DFT results

Within LDA, the point defect As_S (site 2 of 3) in WMoS₃Te [No. 156] (1 out of 12) is found to have a calculated largest Eg near the Fermi energy of 0.259 eV and a calculated electronic gap between occupied and empty levels of 0.000 eV. A neutral Te-on-Mo antisite in WMoSe3Te [P3m1] (24-atom cell) was studied in HSE06@PBE, where its calculated largest Eg near the Fermi energy equals 0.588 eV and its calculated electronic gap between occupied and empty levels equals 0.180 eV. Within r²SCAN, the point defect N_O in HfO₂ [No. 137] (25% N-doped, under +1% (001) epitaxial strain) (remark: doubtful) is found to have a calculated largest Eg near the Fermi energy of 0.965 eV. When undoped HfO2 (phase not stated) is measured, the band gap is 5.9 eV. Within r2SCAN+D3(BJ), the point defect N_C in lonsdaleite (C) (1 out of 72) is found to have a calculated largest Eg near the Fermi energy of 3.490 eV and a calculated electronic gap between occupied and empty levels of 0.000 eV. Experiment gives undoped C (diamond, Fd-3m) a band gap of 5.45 eV. Within GGA-PBEsol, Ge3Si [P63mc] is found to have a calculated largest Eg near the Fermi energy of 0.220 eV and a calculated electronic gap between occupied and empty levels of 0.220 eV. Si₁₂ON₁₅ [No. 6] was studied in GGA-PBEsol, where its calculated largest Eg near the Fermi energy equals 3.523 eV and its calculated electronic gap between occupied and empty levels equals 0.000 eV. Within PBE+D3(BJ), the point defect Hg_Mg× in ordered Hg₀.₅Mg₀.₅S [No. 156] (supercell size: 36 atoms) is found to have a calculated largest Eg near the Fermi energy of 0.644 eV and a calculated electronic gap between occupied and empty levels of 0.644 eV. The point defect v_O× (next to 3 Al) in GaAlO₃ [No. 8] (supercell size: 30 atoms) was studied in PBE0@PBE, where its calculated largest Eg near the Fermi energy equals 3.521 eV and its calculated electronic gap between occupied and empty levels equals 3.521 eV. Experiment gives GaAlO3 (alloy, R-3c) a band gap of 6.45 eV (film, XPS energy-loss onset).